Simulation summary

formula  symmetry  case  method  remark  result  measured
Hg<sub>3</sub>SeTe<sub>2</sub>  I-4m2  -  DFT-PBEsol  -  B<sub>0</sub> 45 GPa  -
CdPbSTe  R3m  -  WC  -  calculated electronic band gap 0.17 eV  -
Au<sub>4</sub>CoAgSn<sub>6</sub>  P3m1  -  PET-OMat-S (machine-learned potential)  -  atomic volume 22.6 Å³/atom  -
HgGeNP  P-6m2  on the lattice of HgSiNP  DFT (LDA)  doubtful  mean Fermi velocity ⟨v<sub>F</sub>⟩ 2.898 10⁵ m/s  -
MoIr  P-3m1  -  MACE-MPA-0 (machine-learned potential)  -  atomic volume 14.9 Å³/atom  MoIr (Pmma): volume 14.64 Å³/atom (diffraction)
PdPt<sub>2</sub>Ni  Pmmm  on the lattice of CoPt2Ni  DFT-PBE  -  net spin moment 0.33 μB per atom  -
FeSb  P6<sub>3</sub>/mmc  -  DFT (LDA)  -  near-Fermi-level density of states (DOS, window half-width ≈ 0.2 eV) 0.872 states/eV per atom; mean Fermi velocity ⟨v<sub>F</sub>⟩ 3.374 10⁵ m/s; spin polarization near E<sub>F</sub> -32.60 %; largest on-site spin moment 1.090 Bohr magnetons  -
alpha-ThSi2-type SrSi<sub>2</sub>  -  -1.5% biaxial strain in the (110) plane  RPBE  -  atomic volume 23.3 Å³/atom  unstrained SrSi2 (I41/amd): volume 22.63 Å³/atom (diffraction)
ReSSe  P6<sub>3</sub>mc  -  DFT-r2SCAN  doubtful: it includes the strain energy of another functional's geometry  E<sub>f</sub> -0.20 eV atom⁻¹  -
Ti3MoSi4  Pm  -  DFT-PBE  -  atomic volume 14.7 Å³/atom  -
ordered Mg<sub>0.25</sub>Zn<sub>0.75</sub>Se  R-3m  -  PBEsol+U  doubtful  near-Fermi-level density of states (DOS, window half-width ≈ 0.2 eV) 0.132 states/eV per atom  -
ordered Mg<sub>0.5</sub>Zn<sub>0.5</sub>O  R-3m  +1% uniaxial strain along [0001]  DFT-r2SCAN  -  atomic volume 9.6 Å³/atom  -
Na<sub>2</sub>PtSi<sub>2</sub>  P-3m1  -  PET-MAD-S 1.6 (machine-learned potential)  -  elastic stiffness coefficient c<sub>11</sub> 26.36 GPa; elastic stiffness coefficient c<sub>12</sub> 18.74 GPa; elastic stiffness coefficient c<sub>13</sub> 8.68 GPa; elastic stiffness coefficient c<sub>33</sub> 313.8 GPa; elastic stiffness coefficient c<sub>44</sub> -1.57 GPa  -
RbPbI<sub>2</sub>Br  Pmmm  at 4 GPa  PBE+D3(BJ)  -  atomic volume 36.5 Å³/atom  -
Cd4Hg2SSeTe4  C2  -  DFT-HSE06  -  calculated direct gap E<sub>g</sub>,dir 0.839 eV  -
PbCdSSe  Pmm2  -  GLLB-SC  doubtful  direction-averaged hole mass m<sub>h</sub> (harmonic mean) 0.811 m₀  -
massicot (PbO)  -  started as Pca21  rev-vdW-DF2  -  calculated density 9.433 g/cm3; nearest-neighbor distance averaged over all atoms 2.258 Å; cell parameter a 5.942 Å; unit-cell edge length b 5.527 Å; c-axis length 4.785 Å; shortest Pb–X distance (X any atom) 2.258 Å  density 9.4 g/cm³ (massicot), a = 5.891, b = 5.489, c = 4.775 Å (diffraction, on the paper's own axes)
MgCl2  P42/mnm  -  DFT-r2SCAN  -  calculated electronic band gap 5.54 eV  MgCl2 (R-3m): band gap 9.2 eV
Zr<sub>3</sub>CN  R-3  -  DFT-r2SCAN  -  atomic volume 15.0 Å³/atom  -
TiGeO4  Cmmm  -  DFT-r2SCAN  -  lowest q = 0 optical phonon frequency ν<sub>opt</sub> (minus sign if imaginary) 119.4 1/cm  -
ZrCoAuIn  P4mm  -  DFT-PBE  -  near-Fermi-level density of states (DOS, window half-width ≈ 0.2 eV) 0.635 states/eV per atom; mean Fermi velocity ⟨v<sub>F</sub>⟩ 3.525 10⁵ m/s  -
L12 Fe<sub>3</sub>Pd  Pm-3m  -  DFT-PBE  -  near-Fermi-level density of states (DOS, window half-width ≈ 0.2 eV) 1.041 states/eV per atom; spin polarization near E<sub>F</sub> -73.79 %; largest on-site spin moment 2.727 Bohr magnetons  -
BaCr<sub>2</sub>O<sub>5</sub>  C2/m  -  PBE+U  -  cell parameter a 16.89 Å; unit-cell edge length b 3.875 Å; c-axis length 9.593 Å; β angle of the conventional unit cell 102.3 deg  -
Hf3Sn3N8  R-3m  -2% biaxial strain in the (11-20) plane  DFT-PBEsol  -  cell parameter a 6.323 Å; c-axis length 15.26 Å; calculated density 9.305 g/cm3; nearest-neighbor distance averaged over all atoms 2.091 Å; shortest center-to-vertex distance in the Hf coordination polyhedron 2.150 Å; maximum first-shell bond length around hafnium 2.168 Å  -
WTi2VS8  Cmm2  +2.4% biaxial strain in the (001) plane  DFT-PBEsol  -  near-Fermi-level density of states (DOS, window half-width ≈ 0.4 eV) 0.588 states/eV per atom; strain-induced change in total energy 12.93 meV atom⁻¹; ⟨σ<sub>∥</sub>⟩ (tension positive) 4.682 GPa  -
ordered GaP<sub>0.8</sub>Sb<sub>0.2</sub>  I-4  -  GFN1-xTB (tight binding)  without LO-TO splitting  ω<sub>max</sub>(Γ) 337 1/cm  -
orthorhombic Na4SeSO8  F222, #22  ε = -3.6% along [100], all other strain components zero  DFT-PBEsol  doubtful  direction-averaged hole mass m<sub>h</sub> (harmonic mean) 4.350 m₀  -
Hg  P63/mmc  -  DFT-PBEsol  doubtful: the cell is unstable against strain in DFT  elastic stiffness coefficient c<sub>11</sub> 6.22 GPa; elastic stiffness coefficient c<sub>12</sub> 51.84 GPa; elastic stiffness coefficient c<sub>13</sub> 24.94 GPa; elastic stiffness coefficient c<sub>33</sub> 34.78 GPa; elastic stiffness coefficient c<sub>44</sub> -2.31 GPa  -
Ru3RhAl4  P4/mmm  P4/mmm order with 50% unlike pairs  vdW-DF-cx  doubtful  near-Fermi-level density of states (DOS, window half-width ≈ 0.4 eV) 0.588 states/eV per atom  -
Cd<sub>2</sub>NbVO<sub>7</sub>  Ima2  -  PBE+U  -  cell parameter a 7.147 Å; unit-cell edge length b 10.42 Å; c-axis length 7.490 Å  -
monoclinic InAlGa3Sb5  Pm  +1% strain applied along the [001] axis  DFT-PBEsol  -  maximum first-shell bond length around antimony 2.823 Å; strain averaged over the two transverse directions -0.219 %  -
ordered Si<sub>0.5</sub>Ge<sub>0.25</sub>Sn<sub>0.25</sub>  P3m1  -  B3LYP  doubtful: the step to a band edge, which was taken from another method's bands, may not hold here  calculated electronic band gap 0.00 eV  -